DFT results

DFT (r2SCAN) predicts that Cs₆OSe₂ [No. 164] (0.5 GPa) has a 50th-percentile optical transition energy of 5.898 eV. DFT (PBEsol) gives Al5InSb2As4 [P3m1] a formation energy from the elements of -0.26 eV atom⁻¹. DFT (r2SCAN) predicts that NaNbS₂ (sodium niobium sulfide) [No. 187] (-2% (0001) biaxial strain) has a calculated smallest direct gap of 1.749 eV. TM predicts that Al₂SnTe (aluminum tin telluride) [No. 122] has an electron effective mass m* of 0.36 m_e. hybrid DFT (HSE06) predicts that Ga₂PAs [No. 123] has a calculated band-gap energy of 0.00 eV. In experiments on Ga2PAs (alloy, F-43m), the band gap is 2.0 eV (300 K). DFT (LDA) gives B₂ClBr₅ [No. 6] (remark: doubtful) a reciprocal of the direction-averaged inverse hole effective mass of 2.892 m_e. DFT (r2SCAN) gives intermetallic Hf₂FeIn [No. 123] (remark: doubtful: it relaxed to a cell whose proportions differ from the given one's by over 8%) an atomic volume of 18.8 Å^3/atom. rev-vdW-DF2 gives Se2F [C2/m] (remark: without LO-TO splitting) an ω_max(Γ) of 292 cm-1.